DFT results

orthorhombic K2AuBi (Cmcm) | GGA-PBEsol | density: 5.856 g/cm³ | mean distance to the nearest neighbour: 3.127 Å | lattice constant a: 10.66 Å | lattice constant b: 7.860 Å | lattice constant c: 6.554 Å | mean distance from the Bi site to its 2 nearest neighbours: 2.735 Å; vs expt.: a = 10.632 Å (single crystal, single-crystal X-ray diffraction, on the paper's own axes)